Calculated properties

With PET-OMat-S (machine-learned potential), we obtain for N3P2Y5 [R-3m, #166] (remark: without LO-TO splitting) a top optical phonon of 470 cm⁻¹.
With DFT (PBE), we obtain for ordered InP0.5As0.5 [P-4m2, #115] (remark: doubtful: the k-mesh, or the interpolation on it, may be too coarse; without LO-TO splitting) a top optical phonon of 277 cm⁻¹.
With DFT (PBE), we obtain for SrAuBi [P63/mmc] (+0.5% biaxial strain in the (10-10) plane) (remark: without LO-TO splitting) a top optical phonon of 118 cm⁻¹.
With DFT (PBEsol), we obtain for TlSe-type thallium indium disulfide [I4/mcm, #140] (+4.5% [001]/[100] shear strain) (remark: without LO-TO splitting) a top optical phonon of 331 cm⁻¹.
With EAM (force field), we obtain for Fe5Co3Pt2 [R-3m] (remark: without LO-TO splitting) a top optical phonon of 294 cm⁻¹.
Calculations on Ta2W2MoN5 [P3m1] with PET-MAD-S 1.6 (machine-learned potential) (remark: without LO-TO splitting) yield a top optical phonon of 544 cm⁻¹.
Calculations on Al2CaSi2 [P-3m1, #164] (ε_biax = +3% in the (0001) plane) with DFT (r2SCAN) (remark: without LO-TO splitting) yield a top optical phonon of 350 cm⁻¹.
Calculations on AuCuNb2Sc2 [Cm, #8] with PET-OMAD-S (machine-learned potential) (remark: without LO-TO splitting) yield a top optical phonon of 254 cm⁻¹.
Calculations on B20 cobalt monosilicide [P2_13, #198] (ε_biax = +3.6% in the (001) plane) with GFN1-xTB (tight binding) (remark: without LO-TO splitting) yield a top optical phonon of 400 cm⁻¹. Experiment gives unstrained CoSi (B20 cubic, P213) a highest zone-centre phonon of 423.4 cm⁻¹ (single crystal, 40 K, inelastic neutron scattering).
Calculations on CaO6PbZr2 [P4/mmm, #123] with DFT (PBE) (remark: without LO-TO splitting) yield a top optical phonon of 758 cm⁻¹.
With DFT (PBE), we obtain for CGe2Sn3 [P3m1, #156] (remark: without LO-TO splitting) a top optical phonon of 506 cm⁻¹.
Calculations on alpha-lanthanum dicarbide with SevenNet-0 (machine-learned potential) (remark: without LO-TO splitting) yield a top optical phonon of 1668 cm⁻¹.
With DFT (PBE), we obtain for AlB3N4 [R3m] (at 1.5 GPa) (remark: without LO-TO splitting) a top optical phonon of 1208 cm⁻¹.
Calculations on tetragonal lanthanum oxyfluoride [P4/nmm, #129] (-2.4% [110] uniaxial strain) with DFT (PBEsol) (remark: without LO-TO splitting) yield a top optical phonon of 493 cm⁻¹.
Calculations on wurtzite SiGe [P63mc] (+2.4% biaxial strain in the (0001) plane) with GFN1-xTB (tight binding) (remark: without LO-TO splitting) yield a top optical phonon of 318 cm⁻¹. In experiments on Si0.5Ge0.5 (diamond-type random alloy, Fd-3m), the highest zone-centre phonon is 490 cm⁻¹ (film, 300 K, Raman scattering).
With PBE+D3(BJ), we obtain for CuSnO2 [P4mm] (remark: without LO-TO splitting) a top optical phonon of 520 cm⁻¹.
With PBE+D3(BJ), we obtain for ordered GaTe0.75S0.25 [P3m1, #156] (ε_biax = -1% in the (0001) plane) (remark: without LO-TO splitting) a top optical phonon of 292 cm⁻¹.
With DFT (PBEsol), we obtain for InB2N3 [P3m1] (remark: without LO-TO splitting) a top optical phonon of 1246 cm⁻¹.
With DFT (PBEsol), we obtain for wurtzite lithium bromide [P6_3mc, #186] (remark: without LO-TO splitting) a top optical phonon of 335 cm⁻¹. As measured, LiBr (Fm-3m) has a highest zone-centre phonon of 171 cm⁻¹ (film, 295 K, far-infrared transmission minimum).
With SevenNet-0 (machine-learned potential), we obtain for GeO3Zn2 [Cm, #8] (remark: without LO-TO splitting) a top optical phonon of 593 cm⁻¹.
With PET-MAD-S 1.6 (machine-learned potential), we obtain for As2BePb [R3m, #160] (remark: without LO-TO splitting) a top optical phonon of 425 cm⁻¹.
Calculations on Ba2CaO9Ti3 [P4/mmm, #123] with DFT (PBEsol) (remark: without LO-TO splitting) yield a top optical phonon of 807 cm⁻¹.
With DFT (PBEsol), we obtain for Al3Ni4Pt [Im-3m, #229] (remark: without LO-TO splitting) a top optical phonon of 340 cm⁻¹.
With PET-MAD-S 1.6 (machine-learned potential), we obtain for hafnium disilicide (HfSi2) [Fddd, #70] (in the VSi2 lattice) (remark: without LO-TO splitting) a top optical phonon of 518 cm⁻¹.
With DFT (PBEsol), we obtain for a two-dimensional crystal of tantalum disulfide (TaS2) (remark: without LO-TO splitting) a top optical phonon of 393 cm⁻¹.
Calculations on TaNb2V2N5 [R3m] with PET-OMAD-S (machine-learned potential) (remark: without LO-TO splitting) yield a top optical phonon of 614 cm⁻¹.
Calculations on FeMn2Si [Fm-3m, #225] with DFT (PBE) (remark: not the ground state; without LO-TO splitting) yield a top optical phonon of 355 cm⁻¹.
Calculations on KS2Y [R-3m, #166] (at 2 GPa) with DFT (PBE) (remark: without LO-TO splitting) yield a top optical phonon of 276 cm⁻¹.
With revPBE, we obtain for ZnSnN2 [P3m1] (remark: without LO-TO splitting) a top optical phonon of 587 cm⁻¹.
With PET-OMat-S (machine-learned potential), we obtain for Co5Fe7Ni2 [Cmmm, #65] (remark: without LO-TO splitting) a top optical phonon of 290 cm⁻¹.
Calculations on C7Sn [P3m1, #156] with DFT (PBEsol) (remark: without LO-TO splitting) yield a top optical phonon of 1209 cm⁻¹.
Calculations on Ga4PAs2Sb [Cm] (on the lattice of In4PAs2Sb) with PET-MAD-S 1.6+D3(BJ) (machine-learned potential) (remark: without LO-TO splitting) yield a top optical phonon of 270 cm⁻¹.